CHGNet 0.3.0 (machine-learned potential) gives WAs [Pnma] (+3% biaxial strain in the (001) plane) a V/N of 17.1 Å³ per atom. DFT (PBEsol) predicts that V3Mo5 [Im-3m] has a Poisson's ratio from the Hill-averaged bulk and shear moduli of 0.333, a polycrystalline P-wave velocity of 6.467 km s⁻¹, a S-wave velocity of the polycrystalline material of 3.237 km s⁻¹ and a Θ_D (elastic) of 444.6 K. DFT (r2SCAN) gives Pd2B [I4/mcm] (on the lattice of Co2B) a C33 of 1140 GPa, a C44 of 130.2 GPa, a Poisson's ratio from the Hill-averaged bulk and shear moduli of 0.401, a polycrystalline P-wave velocity of 8.799 km s⁻¹, a S-wave velocity of the polycrystalline material of 3.581 km s⁻¹ and a Θ_D (elastic) of 589.1 K. HISS gives Pb2SeTe [No. 156] a calculated band-gap energy of 1.57 eV. When PbSe0.5Te0.5 (alloy, Fm-3m) is measured, the band gap is 0.3 eV (300 K, optical gap). SevenNet-l3i5+D3(BJ) (machine-learned potential) predicts that HgNiF6 [No. 148] has a compression modulus of 33 GPa. DFT-LDA predicts that Cu3K2RbP2 [No. 166] (+2.25% uniaxial strain parallel to [11-20]) has a calculated lowest direct band-gap energy E_dir of 1.220 eV. HSE06+D3 gives C2H12F6N6Ti [No. 12] (biaxially strained by +2.4% in the (001) plane) a V/N of 9.8 Å³ per atom. HLE17 predicts that C2H6Hg [No. 14] (at 2 gigapascals) has a directionally averaged hole effective mass (harmonic mean) of 1.996 m₀. DFT (PBEsol) predicts that CdVO3 [I4/mcm] (remark: doubtful) has an E_form of -1.88 eV atom⁻¹. hybrid DFT (HSE06) predicts that In3MgCd4 [No. 166] has a DOS near E_F (about ±0.2 eV) of 0.381 states/eV per atom. hybrid DFT (HSE06) gives NiPdBa2Sb2 [No. 187] (remark: doubtful: the cells may be in different spin or electronic states, so their differences needn't come from the stated change) a DOS near E_F (about ±0.2 eV) of 0.543 states/eV per atom, a DOS spin polarization near E_F of -39.99 % and a largest single-site spin moment (m_max) of 0.222 μB. hybrid DFT (HSE06) predicts that InFe4Ti3 [No. 123] (remark: doubtful: it includes the strain energy of another functional's geometry) has an E_form of 0.20 eV atom⁻¹. DFT-LDA predicts that InPd4 [No. 74] has a calculated band-gap energy of 0.00 eV. QSGW gives ramsdellite TiO2 (biaxially strained by +2% in the (100) plane) a calculated band-gap energy of 5.05 eV. In experiments on unstrained TiO2 (phase not stated), the band gap is 3.03 eV (0 K, direct). SOGGA gives Ga2Pd4Mg3 [No. 164] a DOS near E_F (about ±0.2 eV) of 0.367 states/eV per atom. SevenNet-l3i5 (machine-learned potential) gives AlB2-type NbB2 [No. 191] ([11-20]–[0001] shear strain: +3%) a strain energy of 4.179 meV per atom and a shearing stress of 4.761 GPa.